DFT results

compound & symmetry & system & method & remark & calculated band-gap energy [eV] & experiment \\
\hline
AuNSr$_{2}$ & R$\bar{3}$m & - & HISS & - & 1.34 & - \\
Cu$_{4}$Pd$_{5}$ & I4/mmm & (101) surface plane, 10.1 Å film & HSE03 & - & 0.00 & - \\
BaSrAl2 & Cmcm & (100) surface, 9.0 Å film & r2SCAN meta-GGA & - & 0.00 & - \\
CaMg$_{2}$O$_{8}$P$_{2}$ & P$\bar{3}$ & - & HISS & - & 7.81 & - \\
RhTi & - & film, in (001) orientation,, about 8 Å thick, with Au for the outermost Rh & DFT-LDA & - & 0.00 & - \\
FPRuSr & P4/nmm & (100) surface plane, 8.0 Å film & HSE06 hybrid DFT & - & 0.00 & - \\
Mg3YCu3 & - & (0001) film, about 9 Å thick (on the ordered crystal's own axes), with Zn for the outermost Mg & HSE06 hybrid DFT & - & 0.00 & - \\
Ag$_{2}$Ga$_{2}$Zn$_{3}$ & C2/m & - & HSE06 hybrid DFT & - & 0.00 & - \\
AlAu$_{5}$ & - & film, in (10$\bar{1}$0) orientation,, about 13 Å thick ({11-20} on the underlying hexagonal axes), with Cu for the outermost Au & HISS & - & 0.00 & - \\
Mg$_{2}$Pd & I4/mcm & (100) surface plane, 9.5 Å film & HISS & - & 0.00 & - \\
AuCuInPt & I$\bar{4}$m2 & - & HSE06 hybrid DFT & - & 0.00 & - \\
Ru2PtAl3 & Cmmm & (100) surface, 8.4 Å film & HSE06 hybrid DFT & - & 0.00 & - \\
CHfNZr & P3m1 & - & HSE06 hybrid DFT & - & 0.00 & - \\
CoIr$_{3}$ & Imm2 & - & HSE12s & - & 0.00 & - \\
Ba2Au5Ga & I4mm & (100) surface, 13.0 Å film & HSE12 & - & 0.00 & - \\
CaLa$_{2}$Zn$_{3}$ & P4/mmm & - & HSE03 & - & 0.00 & - \\
PbSe$_{2}$Sn$_{2}$Te & P3m1 & (11$\bar{2}$0) surface plane, 4.3 Å film & HSE06 hybrid DFT & - & 1.69 & - \\
Ag$_{2}$Br$_{2}$Cl$_{3}$Cs$_{3}$ & I4/mmm & (100) surface plane, 10.2 Å film & DFT (PBEsol) & - & 2.19 & - \\
AmClO & P4/nmm & - & HSEsol & doubtful & 2.05 & - \\
NaO$_{3}$Os & Pnma & (100) surface plane, 10.7 Å film & vdW-DF-cx & - & 0.00 & bulk NaO3Os (Pnma): band gap = 0.1 eV (extrapolated to 0 K, by optical conductivity) \\
CdSe$_{4}$TeZn$_{4}$ & C2 & - & DFT (PBEsol) & - & 0.61 & - \\
Lu2Ni2In & P4/mbm & (100) surface, 10.8 Å film & HSE06 hybrid DFT & - & 0.00 & - \\
MoNbS$_{3}$Se & Pm & - & r2SCAN+D3(BJ) & - & 0.00 & - \\
YNiZn3 & P21/m & (010) surface, 8.0 Å film & HISS & - & 0.00 & - \\
MgNiTi & P4/nmm & - & DFT (PBEsol) & - & 0.00 & - \\
Co$_{8}$Si & I4/mmm & (110) surface plane, 5.2 Å film & PBEsol+DMFT & - & 0.00 & - \\
Al$_{5}$AsGaN$_{5}$ & Cm & - & r2SCAN meta-GGA & - & 0.00 & - \\
AuMgPdY & - & film, in (110) orientation,, about 12 Å thick, with Zn for the outermost Au & HSE06 hybrid DFT & - & 0.00 & - \\
CaF$_{8}$Mg$_{3}$ & Immm & - & PBE0 & - & 9.85 & - \\
CdPb$_{2}$STe$_{2}$ & P$\bar{3}$m1 & (10$\bar{1}$0) surface plane, 11.3 Å film & HISS+SOC & - & 0.85 & - \\
RbMnSe2 & I-4m2 & (100) surface, 3.9 Å film & DFT (PBEsol) & - & 0.00 & - \\
BaPbAl4O8 & Pm & - & HSE06 hybrid DFT & - & 5.60 & - \\